Computed values

PBEsol gives Rb₂PdC₂ in P3̄m1 (remark: without LO-TO splitting) a highest-frequency Γ mode without LO–TO splitting of 1841 cm-1. In the lab, Rb2PdC2 (P-3m1) shows a highest zone-centre phonon of 1842 cm⁻¹ (powder, Raman). SevenNet-0 (machine-learned potential) gives mercurous iodide in P6₃mc (remark: doubtful: it includes the strain energy of another functional's geometry) a relative energy E_rel (reference: I4/mmm structure) of 210.6 meV/atom. PBE predicts that a sheet of MnI2 (-2% uniaxial strain along a shortest lattice vector) has a net magnetic moment μ of 0.00 μB/atom. GFN1-xTB (tight binding) gives GeSi4C4Sn in P3m1 (at 2 GPa) an atomic volume of 13.3 A^3/atom. rev-vdW-DF2 gives Pt₂AuCuAl₁₂ in P3m1 (pressurized to 20 GPa) a density of states within about 0.4 eV of the Fermi energy of 0.311 states/eV per atom. r2SCAN predicts that Sr₂HfZrO₆ in Pmm2 (pressurized to 3 GPa) (remark: doubtful: this method may have relaxed the cell to another structure than the given one) has an atomic volume of 13.8 A^3/atom. PBEsol gives Pt₃NiSi₄ in Pm (biaxially strained by -2% in the (001) plane) a largest Ni–ligand distance in the first coordination shell of 2.849 angstrom and a lattice strain Δd/d_0 of the (001) planes of 2.100 %. PET-MAD-S 1.6 (machine-learned potential) gives CsRbCl₂ in P4/mmm an atomic volume of 33.0 A^3/atom. PBE+rVV10L predicts that Ga4TeSe3 in P3m1 (-1.2% uniaxial strain along [11-20]) has a directionally averaged hole effective mass (harmonic mean) of 0.200 m₀. GFN1-xTB (tight binding) gives GeSi5N8 in Pm (-2.4% biaxial strain in the (001) plane) a directionally averaged hole effective mass (harmonic mean) of 1.953 m₀, an E(ε) − E(0) of 13.72 meV/atom and a mean in-plane stress σ_∥ (positive = tensile) of -8.062 GPa. PET-OMAD-S (machine-learned potential) gives NbSeTe in P3m1 (remark: doubtful: it includes the strain energy of another functional's geometry) a relative energy taking the P6̄m2 atomic ordering with 35% unlike-species pairs as zero of 0.125 meV/atom. Tersoff (force field) predicts that GeSi₇ in P4̄3m has an atomic volume of 20.3 A^3/atom. PBE predicts that GeSi₅C₅Sn in R3 (biaxially strained by -1% in the (0001) plane) has an a-axis lattice constant of 5.671 angstrom, a c-axis length of 16.35 angstrom, a volumetric mass density of 4.287 g/cc, an avg. NN distance r_NN of 1.947 angstrom, a distance from tin to the closest atom in its first coordination shell of 2.214 angstrom and a largest Sn–ligand distance in the first coordination shell of 2.237 angstrom. PET-OMat-S (machine-learned potential) gives rock-salt lead telluride in Fm3̄m an atomic volume of 35.5 A^3/atom. Experiment gives it a volume of 33.60 Å³/atom (diffraction). LDA predicts that NaLiCu₂Te₂ in P3̄m1 has a calculated E_gap of 0.74 eV. PET-OMat-S (machine-learned potential) predicts that MgIrAs₂ in R3m has an atomic volume of 23.9 A^3/atom.